Simulation summary

ordered Mg₀.₇₅Zn₀.₂₅O (Pm3̄m)
functional: optB88-vdW
K0: 152 GPa

CrTiZrN3 (Imm2)
functional: SevenNet-0 (machine-learned potential)
K0: 263 GPa

Ca2TiMnO6 (P4/mmm)
functional: PET-OMat-S (machine-learned potential)
remark: not the ground state
K0: 156 GPa

Fe₆Co (C2/m)
functional: MEAM (force field)
K0: 185 GPa

Au (Fm-3m)
functional: BLYP
K0: 104 GPa
measured: bulk modulus = 172.5 GPa (single crystal, 300 K, ultrasonic pulse-echo)

wurtzite AlSb
functional: MACE-MPA-0 (machine-learned potential)
K0: 52 GPa
measured: AlSb (phase not stated): bulk modulus = 59.3 GPa (298 K, cubic, from single-crystal elastic constants)

cubic SrHfO₃, under an applied pressure of 4.5 GPa
functional: MACE-MPA-0 (machine-learned potential)
K0: 183 GPa

Heusler TaRu2Al (Fm-3m)
functional: optB88-vdW
K0: 243 GPa

SnSi₅C₆ (P3m1)
functional: GFN1-xTB (tight binding)
K0: 201 GPa

LaOBiTe2 (P4/nmm)
functional: PBE+D3(BJ)
K0: 56 GPa

Ag3Cu3Sn2 (Pmm2)
functional: PET-OMat-S (machine-learned potential)
K0: 85 GPa

SnGeSi8C10 (R3m)
functional: GGA-PBEsol
K0: 206 GPa

MoSeTe (P-6m2)
functional: LDA
K0: 56 GPa

CuPt-ordered GaP₀.₅As₀.₅ (R3m)
functional: GFN1-xTB (tight binding)
K0: 63 GPa

YSc2AlN4 (Pm)
functional: PET-OMAD-S (machine-learned potential)
K0: 145 GPa

CoCu (Pmmn)
functional: GGA-PBEsol
K0: 193 GPa

ordered Cd₀.₈Hg₀.₂Te (Imm2)
functional: GGA-PBEsol
K0: 41 GPa

LiAg₇ (Fm3̄m)
functional: GGA-PBEsol
K0: 103 GPa

fcc Ni
functional: r²SCAN
K0: 221 GPa
measured: bulk modulus = 190.3 GPa (mean of published measurements)

InGa5P5Sb (P3m1)
functional: GFN1-xTB (tight binding)
K0: 69 GPa

Li₈GeO₆ (P6₃cm)
functional: rigid-ion Morse (force field)
K0: 106 GPa

Pb₅C₄Ge (Imm2)
functional: PET-OMat-S (machine-learned potential)
K0: 67 GPa

Al₂PN (P4̄m2)
functional: GGA-PBE
K0: 118 GPa

cubic Li₃Bi (Fm3̄m)
functional: GGA-PBEsol
K0: 30 GPa

MgIn₃ (Pm3̄m)
functional: GGA-PBEsol
K0: 48 GPa

HfZrPdP (P21/m)
functional: MACE-MPA-0 (machine-learned potential)
K0: 152 GPa

SrCaPBr (P4/mmm)
functional: WC
K0: 43 GPa

ScNiBi (F4̄3m), cell parameters taken from YNiBi
functional: r²SCAN
K0: 57 GPa

Ga2AlSb3 (I-4m2)
functional: GGA-PBEsol
K0: 52 GPa

Hf₂V₂N₃ (R3m)
functional: MACE-MPA-0 (machine-learned potential)
K0: 230 GPa

Mo₃Ni₃Ge₂Si (P6̄)
functional: PET-OMat-S (machine-learned potential)
K0: 203 GPa

ordered Hf₀.₄Zr₀.₆S₂ (C2/m)
functional: SevenNet-l3i5 (machine-learned potential)
K0: 104 GPa